Computed values

[DFT (r2SCAN)] hexagonal Sc1 Zn6 Zr1 (P-6m2) (remark: metallic, and in good metals electrons carry most of the heat): κ_e at 300 K (Wiedemann–Franz, PBEsol) = 28 W/m-K, K/μ = 3.66, longitudinal wave velocity = 4.47 km/s, shear-wave speed c_s = 2.00 km/s, average sound velocity = 2.26 km/s, Debye temp. = 267 K, minimum lattice thermal conductivity = 0.74 W/m-K
[DFT (r2SCAN)] V4NiGaC2 (P-6m2) (remark: metallic, and in good metals electrons carry most of the heat): κ_e at 300 K (Wiedemann–Franz, PBEsol) = 16 W/m-K, K/μ = 1.83, longitudinal wave velocity = 7.41 km/s, shear-wave speed c_s = 4.17 km/s, average sound velocity = 4.64 km/s, Debye temp. = 616 K, minimum lattice thermal conductivity = 1.7 W/m-K
[DFT (r2SCAN)] tetragonal Al5 Rh1 Zr1 (P4/mmm) (remark: metallic, and in good metals electrons carry most of the heat): κ_el at 300 K from the Wiedemann–Franz relation = 67 W/m-K, K/μ = 1.56, longitudinal wave velocity = 7.01 km/s, shear-wave speed c_s = 4.12 km/s, average sound velocity = 4.57 km/s, Debye temp. = 530 K, minimum lattice thermal conductivity = 1.3 W/m-K
[DFT (r2SCAN)] hexagonal Ge1 Hf1 Ni2 (P6_3/mmc) (remark: metallic, and in good metals electrons carry most of the heat): κ_el at 300 K from the Wiedemann–Franz relation = 26 W/m-K, K/μ = 2.02, longitudinal wave velocity = 5.29 km/s, shear-wave speed c_s = 2.89 km/s, average sound velocity = 3.22 km/s, Debye temp. = 398 K, minimum lattice thermal conductivity = 1.1 W/m-K
[DFT (r2SCAN)] alpha-TiAu (remark: metallic, and in good metals electrons carry most of the heat): κ_el at 300 K from the Wiedemann–Franz relation = 46 W/m-K, K/μ = 2.28, longitudinal wave velocity = 4.53 km/s, shear-wave speed c_s = 2.38 km/s, average sound velocity = 2.66 km/s, Debye temp. = 309 K, minimum lattice thermal conductivity = 0.79 W/m-K
[DFT (r2SCAN)] tetragonal tantalum disilicide (TaSi2) (I4/mmm) (remark: metallic, and in good metals electrons carry most of the heat): κ_el at 300 K from the Wiedemann–Franz relation = 75 W/m-K, K/μ = 1.25, longitudinal wave velocity = 6.63 km/s, shear-wave speed c_s = 4.12 km/s, average sound velocity = 4.54 km/s, Debye temp. = 555 K, minimum lattice thermal conductivity = 1.4 W/m-K [experiment: TaSi2 (P6222): Debye temperature = 552 K (from elastic constants, resonant ultrasound)]
[DFT (r2SCAN)] tetragonal Si2 Ta2 V1 (P4/mbm) (remark: metallic, and in good metals electrons carry most of the heat): κ_el at 300 K from the Wiedemann–Franz relation = 14 W/m-K, K/μ = 1.58, longitudinal wave velocity = 6.11 km/s, shear-wave speed c_s = 3.58 km/s, average sound velocity = 3.97 km/s, Debye temp. = 481 K, minimum lattice thermal conductivity = 1.2 W/m-K
[DFT (r2SCAN)] tetragonal Al3 Ni4 Zn1 (P4/mmm) (remark: metallic, and in good metals electrons carry most of the heat): κ_el at 300 K from the Wiedemann–Franz relation = 110 W/m-K, K/μ = 2.44, longitudinal wave velocity = 6.33 km/s, shear-wave speed c_s = 3.26 km/s, average sound velocity = 3.65 km/s, Debye temp. = 478 K, minimum lattice thermal conductivity = 1.4 W/m-K
[DFT (r2SCAN)] orthorhombic Nb1 W5 (Cmmm) (remark: metallic, and in good metals electrons carry most of the heat): κ_el at 300 K from the Wiedemann–Franz relation = 150 W/m-K, K/μ = 2.12, longitudinal wave velocity = 5.26 km/s, shear-wave speed c_s = 2.83 km/s, average sound velocity = 3.16 km/s, Debye temp. = 372 K, minimum lattice thermal conductivity = 0.95 W/m-K
[DFT (r2SCAN)] Pd2AuAl (P4/mmm) (remark: metallic, and in good metals electrons carry most of the heat): κ_el at 300 K from the Wiedemann–Franz relation = 120 W/m-K, K/μ = 2.45, longitudinal wave velocity = 4.77 km/s, shear-wave speed c_s = 2.45 km/s, average sound velocity = 2.74 km/s, Debye temp. = 330 K, minimum lattice thermal conductivity = 0.88 W/m-K
[DFT (r2SCAN)] Mn3Pt5 (Cmmm) (remark: metallic, and in good metals electrons carry most of the heat): κ_e at 300 K (Wiedemann–Franz, PBEsol) = 67 W/m-K, K/μ = 2.21, longitudinal wave velocity = 4.48 km/s, shear-wave speed c_s = 2.38 km/s, average sound velocity = 2.66 km/s, Debye temp. = 322 K, minimum lattice thermal conductivity = 0.85 W/m-K
[DFT (r2SCAN)] tetragonal Al3 Ba1 Zn1 (I4mm) (remark: metallic, and in good metals electrons carry most of the heat): κ_el at 300 K from the Wiedemann–Franz relation = 32 W/m-K, K/μ = 1.42, longitudinal wave velocity = 5.08 km/s, shear-wave speed c_s = 3.06 km/s, average sound velocity = 3.39 km/s, Debye temp. = 356 K, minimum lattice thermal conductivity = 0.78 W/m-K